Crystal & Space group & Method & Result & experiment \\
\hline
PdPbTe & P213, No. 198 & PBEsol with the coupling to phonons & Sommerfeld constant γ 2.87 mJ/(mol K²) & - \\
SiH2 & C2/m, No. 12 & r²SCAN+rVV10 & volume 13.0 Å³/atom & - \\
TiCs2S3 & Cmcm, No. 63 & r²SCAN+rVV10 & net magnetic moment μ 0.00 μ_B/atom & - \\
Cu4NiCa & P-6m2, No. 187 & DFT-r2SCAN & electrical resistivity at 300 K 7.2 μΩ-cm & - \\
Er5Sc11O24 & P-1 & DFT-PBEsol & low-frequency dielectric constant 16.7 & - \\
ReSi & P213 & DFT-r2SCAN & maximum phonon frequency ω_max at the Gamma point (no NAC) 447 cm^-1; wavenumber of the softest optical phonon 134 cm^-1; RMS phonon frequency 269 cm^-1 & - \\
rocksalt niobium carbide & Fm-3m, No. 225 & isotropic Eliashberg theory in PBEsol & superconducting T_c within the isotropic approximation to Eliashberg theory 11.3 K & superconducting temperature = 10.1 K (NaCl type) \\
cesium lead carbonate fluoride (CsPb(CO3)F) & P-6m2, No. 187 & DFT-HSE06 & calculated energy band gap 4.71 eV & band gap = 4.1 eV (experimental value quoted from Tran et al. 2014) \\